{"formula": "β-V2Zn2O7", "sg": "C2/m", "case": "[100] axis strained by -3.6%, remaining dimensions unchanged", "xc": "r2SCAN meta-GGA", "hole effective mass (harmonic mean over directions) [m_0]": 2.558, "strain energy Es [meV atom⁻¹]": 8.153, "uniaxial tensile stress (negative in compression) [GPa]": -6.333}
{"formula": "GeSi3", "sg": "P3", "xc": "mBJ", "remark": "doubtful", "electron effective mass m* [m_0]": 0.31}
{"formula": "monoclinic Cu3Pt", "sg": "C2/m", "case": "(100) biaxial strain, ε = -2.25%", "measured": "unstrained Cu3Pt (disordered fcc (A1), Fm-3m): band gap 0 eV (metallic, no gap)", "xc": "r2SCAN meta-GGA", "calculated bandgap energy [eV]": 0.00}
{"formula": "monoclinic ordered ZnS0.75Se0.25", "sg": "Pm", "xc": "r2SCAN meta-GGA", "calculated direct band gap [eV]": 2.397}
{"formula": "tetragonal ordered In0.5Al0.5P", "sg": "P-4m2", "case": "ε_[001] = +1%, uniaxial", "measured": "In0.5Al0.5P (zincblende random alloy, F-43m): smallest direct gap 2.6 eV (film, low-temperature optical absorption)", "xc": "GW (G0W0@PBE)", "calculated direct band gap [eV]": 2.469}
{"formula": "hexagonal CSi5", "sg": "P-6m2", "case": "(0001) biaxial strain, ε = +0.5%", "xc": "SevenNet-0 (machine-learned potential)", "average volume per atom [A^3/atom]": 16.5}
{"formula": "tetragonal Co", "sg": "I4/mmm", "measured": "Co (bct (tetragonally distorted bcc), I4/mmm): a = 2.87, c = 2.792 Å (pseudomorphic strained film on Fe(001), up to 15 A thick, quantitative LEED); Co (ε, hexagonal, P63/mmc): density 8800 kg/m³", "xc": "DFT (PBEsol)", "density [g/cc]": 9.275, "average nearest-neighbor distance ⟨dNN⟩ [angstrom]": 2.397, "a-axis length [angstrom]": 2.842, "unit cell dimension c [angstrom]": 2.613, "average distance from the Co site to its 10 nearest neighbors [angstrom]": 2.440}
{"formula": "tetragonal NbP", "sg": "I4_1md", "case": "(001) biaxial strain, ε = +0.5%", "xc": "PET-OMat-S (machine-learned potential)", "frequency of the lowest Γ-point optical mode (negative values denote imaginary frequencies) [cm^-1]": 176.8}
{"formula": "Bi5SbS9", "case": "2D slab, ε_biax = +1% in plane", "xc": "DFT (PBE)", "average nearest-neighbor distance ⟨dNN⟩ [angstrom]": 2.752, "vertical distance between the top and bottom atoms [angstrom]": 6.551, "shortest Sb–X distance (X in the first shell) [angstrom]": 2.585, "longest Sb bond length in the first coordination shell [angstrom]": 2.585}
{"formula": "orthorhombic In2Hg2Co2Ho5", "sg": "Pbam", "xc": "DFT (PBE)", "average volume per atom [A^3/atom]": 22.8}
{"formula": "rhombohedral AlGaO3", "sg": "R32", "measured": "AlGaO3 (alloy, R-3c): band gap 6.45 eV (film, XPS energy-loss onset)", "xc": "GW (G0W0@PBE)", "calculated bandgap energy [eV]": 5.90}
{"formula": "Sn2SSe", "case": "sheet", "xc": "DFT (PBEsol)", "E_vac − E_VBM [eV]": 4.29}
{"formula": "tetragonal Bi2Pt8Te", "sg": "P4/mmm", "xc": "SevenNet-0 (machine-learned potential)", "c11 [GPa]": 168.1, "c12 [GPa]": 142.1, "c13 [GPa]": 129.5, "c33 [GPa]": 173.8, "c44 [GPa]": -0.66}
{"formula": "rhombohedral ordered InSe0.5S0.5", "sg": "R3m", "xc": "PBE+D3(BJ)", "G_VRH [GPa]": 15.66, "VRH-averaged elastic modulus E [GPa]": 39.64, "c11 [GPa]": 69.55, "c12 [GPa]": 22.42, "c13 [GPa]": 13.04}
{"formula": "CrSe2", "sg": "Pa-3", "xc": "MACE-MPA-0 (machine-learned potential)", "remark": "doubtful: it includes the strain energy of another functional's geometry", "energy difference ΔE with respect to the octahedral 1T phase [meV atom⁻¹]": 52.97}
{"formula": "monoclinic SnZnO2", "sg": "Pm", "case": "8 GPa", "xc": "DFT (PBEsol)", "average volume per atom [A^3/atom]": 13.7}
{"formula": "orthorhombic AgIr", "sg": "Cmmm", "xc": "r2SCAN meta-GGA", "average volume per atom [A^3/atom]": 15.8}
{"formula": "orthorhombic WNb3O8", "sg": "Cmmm", "case": "6 GPa", "xc": "r2SCAN meta-GGA", "average volume per atom [A^3/atom]": 11.4}
{"formula": "Ba2CaWS6", "sg": "I4/m", "case": "-3% biaxial strain in the (001) plane", "xc": "DFT (PBEsol)", "εzz (z normal to the (001) plane) [%]": 2.281}
{"formula": "trigonal Ta5Ti3C4", "sg": "P3m1", "xc": "r2SCAN meta-GGA", "average DOS within approximately ±0.4 eV of the Fermi level [states/eV per atom]": 0.595}
{"formula": "Ba2MnSnO6", "sg": "P-3m1", "xc": "DFT (PBE)", "calculated bandgap energy [eV]": 1.60}
{"formula": "monoclinic SnCdGe2O7", "sg": "C2", "case": "ε_[100] = -2%, uniaxial", "xc": "HSE06@PBE", "calculated direct band gap [eV]": 3.840}
{"formula": "hexagonal BeSiN2", "sg": "P-6m2", "measured": "BeSiN2 (Pna21): volume 8.36 Å³/atom (diffraction)", "xc": "PW91", "average volume per atom [A^3/atom]": 9.8}
{"formula": "monoclinic Ni3IrSi4", "sg": "Pm", "xc": "PET-OMat-S (machine-learned potential)", "formation energy from the elements [eV atom⁻¹]": -0.53}